{"formula": "Pt2InZn", "sg": "Pmmm", "xc": "GGA-PBEsol", "remark": "without LO-TO splitting", "highest phonon wavenumber at q = 0 (without LO–TO splitting) [cm-1]": 199}
{"formula": "Fe7CoN2", "sg": "I4/mmm", "xc": "GGA-PBEsol", "remark": "without LO-TO splitting", "highest phonon wavenumber at q = 0 (without LO–TO splitting) [cm-1]": 722}
{"formula": "zinc-blende SiGe", "sg": "F-43m", "case": "+2.4% shear strain between [001] and [110]", "measured": "Si0.5Ge0.5 (diamond-type random alloy, Fd-3m): highest zone-centre phonon 490 cm⁻¹ (film, 300 K, Raman scattering)", "xc": "Tersoff (force field)", "remark": "without LO-TO splitting", "highest phonon wavenumber at q = 0 (without LO–TO splitting) [cm-1]": 452}
{"formula": "LaAuGa6", "sg": "P4/mmm", "case": "P = 20 GPa", "xc": "HSE", "remark": "without LO-TO splitting", "highest phonon wavenumber at q = 0 (without LO–TO splitting) [cm-1]": 325}
{"formula": "LaPdZnGe2", "sg": "I-4m2", "xc": "BEEF-vdW", "remark": "without LO-TO splitting", "highest phonon wavenumber at q = 0 (without LO–TO splitting) [cm-1]": 225}
{"formula": "ordered Hg0.25Zn0.75S0.25Te0.75", "sg": "R3m", "xc": "Stillinger-Weber (force field)", "remark": "without LO-TO splitting", "highest phonon wavenumber at q = 0 (without LO–TO splitting) [cm-1]": 398}
{"formula": "NbW2Mo9", "sg": "Immm", "case": "-0.75% (010) biaxial strain", "xc": "PET-OMat-S (machine-learned potential)", "remark": "without LO-TO splitting", "highest phonon wavenumber at q = 0 (without LO–TO splitting) [cm-1]": 262}
{"formula": "ordered Cd0.6Hg0.4S0.8Te0.2", "sg": "R3m", "xc": "GGA-PBEsol", "remark": "without LO-TO splitting", "highest phonon wavenumber at q = 0 (without LO–TO splitting) [cm-1]": 283}